VPdSi (vanadium palladium silicide) (P-62m, no. 189)
functional: PET-OMat-S (machine-learned potential)
remark: not the ground state
E_f: -0.48 eV atom⁻¹

β-tritin tetranitride (P6₃/m, no. 176), -1.5% strain applied along the [0001] axis
functional: PBE
E_strain: 2.642 meV per atom
uniaxial tensile stress (negative in compression): -3.211 GPa

Hf₃CoRu₂B₃ (hafnium cobalt ruthenium boride) (Amm2, no. 38)
functional: PBEsol
remark: doubtful: the average over energy may be far from the value at the Fermi level itself, and can even change the other way
DOS near E_F (about ±0.2 eV): 0.255 states/eV per atom

ScAlP2 (P3m1)
functional: PBEsol
incompressibility: 73 GPa

Ga2AlB3P6 (P3m1)
functional: rev-vdW-DF2
atomic volume: 17.0 A^3/atom

wurtzite gallium mononitride (P6₃mc, no. 186)
functional: PBEsol
atomic volume: 11.4 A^3/atom
lab value: volume 11.52 Å³/atom (diffraction)

CdInAlO4 (R3m), -1% uniaxial strain along [0001]
functional: PBE
lattice constant a: 3.375 angstrom
c-axis length: 27.00 angstrom
mass density: 5.954 g cm⁻³
mean nearest-neighbour (NN) spacing: 2.012 angstrom
min. Al–1NN distance: 1.847 angstrom
longest center-to-vertex distance in the Al coordination polyhedron: 1.949 angstrom

Al₂ScN₃ (aluminum scandium nitride) (P3m1, no. 156), +3% strain applied along the [1-100] axis
functional: HSE03
calculated direct gap E_g,dir: 4.145 eV

Al-Sn compound AlSn (P-6m2, no. 187), -1.5% strain applied along the [0001] axis
functional: PBE
remark: doubtful
E_strain: 2.530 meV per atom

dizinc stannate (Pbam, no. 55), biaxial ε_∥ = +1%, (001) plane
functional: rigid-ion Morse (force field)
E_strain: 2.087 meV per atom
mean in-plane normal stress in the tension-positive convention: 2.917 GPa

tausonite (strontium titanium trioxide), +0.75% strain applied along the [111] axis
functional: PBE
lattice constant a: 3.937 angstrom
mass density: 4.991 g cm⁻³
mean nearest-neighbour (NN) spacing: 2.130 angstrom
min. O–1NN distance: 1.969 angstrom
longest center-to-vertex distance in the O coordination polyhedron: 1.969 angstrom
⟨ε_⊥⟩: -0.174 %
lab value: unstrained SrTiO3 (cubic perovskite, Pm-3m): a = 3.905 Å (single crystal, XRD); unstrained SrTiO3 (cubic, Pm-3m): density 5.11 g/cm³

Ba₂SnPbO₆ (barium tin lead oxide) (P4/mmm, no. 123)
functional: r2SCAN
atomic volume: 15.0 A^3/atom

Cu2FeO3 (Pc)
functional: r2SCAN
magnetic moment: 0.00 μB per atom

WMo6 (Fmmm), +0.75% biaxial strain in the (001) plane
functional: r2SCAN+rVV10
atomic volume: 15.8 A^3/atom

InOH (Fddd)
functional: PW91
calculated bandgap energy: 1.99 eV

In2Ga2AlSb5 (Imm2), +3% biaxial strain in the (001) plane, other dimensions held
functional: PBE
calculated bandgap energy: 0.00 eV

ScCu₄In₃O₈ (scandium copper indium oxide) (C2/m, no. 12), biaxially strained by +1.6% in the (001) plane, cell otherwise fixed
functional: PBE
electron band mass: 0.50 m_e

CaPbZr₂O₆ (calcium lead zirconium oxide) (Pmm2, no. 25)
functional: PBE
remark: doubtful
electron band mass: 0.90 m_e

TiSi2O6 (C222), -1% biaxial strain in the (001) plane
functional: PBE
lattice constant a: 5.127 angstrom
unit cell dimension b: 9.398 angstrom
c-axis length: 5.928 angstrom
mass density: 2.326 g cm⁻³
mean nearest-neighbour (NN) spacing: 1.648 angstrom
min. Ti–1NN distance: 1.812 angstrom

Cs₃ZnBr₅ (cesium zinc bromide) (I4/mcm, no. 140), biaxial ε_∥ = -3%, (001) plane
functional: PBEsol
calculated bandgap energy: 3.73 eV

RuMoN2 (P3m1)
functional: PET-OMat-S (machine-learned potential)
shear modulus (VRH average): 21.41 GPa
Young's modulus (Voigt–Reuss–Hill average): 62.41 GPa
C11: 249.1 GPa
C12: 230.4 GPa
C13: 219.3 GPa
C33: 432.6 GPa

La2GaAl2As (Imm2), +2.4% biaxial strain in the (001) plane, other dimensions held
functional: PBEsol
mean nearest-neighbour (NN) spacing: 2.744 angstrom
min. As–1NN distance: 2.492 angstrom
longest center-to-vertex distance in the As coordination polyhedron: 2.552 angstrom

ordered Ba₀.₅Sr₀.₅TiO₃ (I4mm, no. 107), biaxial ε_∥ = +1%, (100) plane
functional: PET-OMat-S (machine-learned potential)
atomic volume: 13.1 A^3/atom

Sm-Co-Sn compound SmCo₂Sn₂ (P4/nmm, no. 129)
functional: PBE
E_f: -0.30 eV atom⁻¹